Computed values

| compound | symmetry | case | theory | remark | result | observed |
|---|---|---|---|---|---|---|
| HfTiO₄ (hafnium titanate) | I4̄m2 | - | GGA-PBE | - | cell length a 3.911 Å; lattice parameter c 10.15 Å | - |
| In₄GaAlP₆ | P1 | - | GGA-PBEsol | - | cell length a 4.051 Å; b 8.102 Å; lattice parameter c 9.077 Å | - |
| TaBGe2 | P3m1 | P substituting for Ge (7-fold site), 1 in 18 | r²SCAN | - | cell length a 3.774 Å; lattice parameter c 5.522 Å; mean separation between the doped site and its nearest neighbour (NN) 2.020 Å; change in cell volume per atom -0.500 % | - |
| zinc-blende gallium mononitride | F4̄3m | - | GGA-PBEsol | - | cell length a 4.500 Å | a = 4.504 Å (zincblende) |
| Mg₃Zn₂O₅ | - | (100)-cut slab, about 13 Å thick ({211} on the underlying cubic axes) | GGA-PBEsol | - | cell length a 3.001 Å; b 7.335 Å; average nearest-neighbor distance 2.007 Å; thickness between the outermost atoms 11.83 Å | - |
| Pt2GeSi | P4mm | - | GGA-PBEsol | - | cell length a 3.464 Å; lattice parameter c 4.998 Å | - |
| TaTe₄ (tantalum tetratelluride) | P4/mcc | - | GGA-PBEsol | - | cell length a 6.489 Å; lattice parameter c 6.771 Å; density ρ 8.053 g cm⁻³; average nearest-neighbor distance 2.861 Å; minimum interatomic distance 2.861 Å | a = 6.515, c = 6.811 Å (X-ray diffraction) |
| SnGe₅Si₂ | R3m | antimony substitutional on silicon (next to 1 Si and 3 Sn), 12.5% Sb | GGA-PBE | - | cell length a 4.135 Å; lattice parameter c 40.53 Å; avg. dopant–NN distance (4 neighbors) 2.736 Å; change in cell volume per atom 2.499 % | - |
| AlInGa₂P₄ | I4̄2m | zinc substitutional on indium, 1 in 4 | GGA-PBEsol | - | cell length a 5.502 Å; lattice parameter c 11.11 Å; avg. dopant–NN distance (4 neighbors) 2.361 Å; change in cell volume per atom -1.718 % | - |
| WMoO₄ | P6̄m2 | niobium substitutional on tungsten, 1 in 4 | PBE+D3(BJ) | - | cell length a 2.843 Å; lattice parameter c 9.920 Å; avg. dopant–NN distance (6 neighbors) 2.073 Å; change in cell volume per atom 0.629 % | - |
| Te (tellurium) | P3₁21 | substitutional antimony atom, 1 in 27 | GGA-PBE | doubtful: the k-mesh, or the interpolation on it, may be too coarse | cell length a 4.558 Å; lattice parameter c 5.841 Å; avg. dopant–NN distance (2 neighbors) 2.896 Å; change in cell volume per atom -1.941 % | - |
| Pd2TeSe3 | P21 | - | GGA-PBE | - | cell length a 6.075 Å; b 5.878 Å; lattice parameter c 8.636 Å | - |
| wurtzite CdSe | P63mc | - | GGA-PBEsol | - | cell length a 4.308 Å; lattice parameter c 7.030 Å; density ρ 5.626 g cm⁻³; average nearest-neighbor distance 2.636 Å; average distance between Se and its 4 nearest neighbours 2.637 Å | a = 4.299, c = 7.011 Å (wurtzite), density 5.74 g/cm³ (300 K) |
| Li₂Ag₃Au₃ | P6̄m2 | - | GGA-PBEsol | - | cell length a 5.618 Å; lattice parameter c 4.703 Å | - |
| ZrTaN₂ | P6̄m2 | - | GGA-PBE | - | cell length a 3.065 Å; lattice parameter c 5.580 Å; density ρ 10.98 g cm⁻³; average nearest-neighbor distance 2.232 Å; average distance between Zr and its 6 nearest neighbours 2.297 Å | - |
| Se₁₇Cl | C2 | - | GGA-PBE | - | cell length a 7.828 Å; b 13.39 Å; lattice parameter c 10.30 Å | - |
| ilmenite-type lithium metaniobate | R3̄ | - | GGA-PBEsol | - | cell length a 5.192 Å; lattice parameter c 14.15 Å; density ρ 4.458 g cm⁻³; average nearest-neighbor distance 1.936 Å; average distance between Nb and its 6 nearest neighbours 2.003 Å | a = 5.212, c = 14.356 Å (powder, Powder X-ray Rietveld refinement); LiNbO3 (R3c): density 4.64 g/cm³ (298 K) |
| B1 lithium chloride | - | silver substitutional on lithium, 1 in 27 | r²SCAN | - | cell length a 5.139 Å; avg. dopant–NN distance (6 neighbors) 2.688 Å; change in cell volume per atom 1.547 % | - |
| inverse spinel magnesium orthostannate | Imma | - | GGA-PBE | - | cell length a 6.115 Å; b 6.290 Å; lattice parameter c 8.689 Å | - |
| double perovskite La₂CoRuO₆ | - | - | GGA-PBE | - | cell length a 5.550 Å; b 5.748 Å; lattice parameter c 9.620 Å; density ρ 7.063 g cm⁻³; average nearest-neighbor distance 2.102 Å; lattice parameter β (conventional cell) 125.1 deg | a = 5.572, b = 5.629 Å (neutron powder diffraction, on the paper's own axes) |
| KCrP₂S₇ | C2 | - | GGA-PBE | - | cell length a 8.641 Å; b 9.792 Å; lattice parameter c 6.592 Å; lattice parameter β (conventional cell) 97.03 deg | a = 8.515, b = 9.585, c = 6.305 Å (X-ray diffraction, on the paper's own axes) |
| InSn | I4̄m2 | - | GGA-PBE | - | cell length a 5.939 Å; lattice parameter c 3.205 Å; density ρ 6.862 g cm⁻³; average nearest-neighbor distance 3.076 Å; average distance between In and its 6 nearest neighbours 3.119 Å | - |
| HfZrSe₂Te₂ | P3m1 | - | r2SCAN+D3(BJ) | - | cell length a 3.875 Å; lattice parameter c 12.99 Å | - |
| CsCuCl2Br | Cmcm | - | GGA-PBEsol | - | cell length a 7.228 Å; b 12.42 Å; lattice parameter c 6.004 Å; density ρ 4.278 g cm⁻³; average nearest-neighbor distance 2.665 Å; minimum interatomic distance 2.382 Å | - |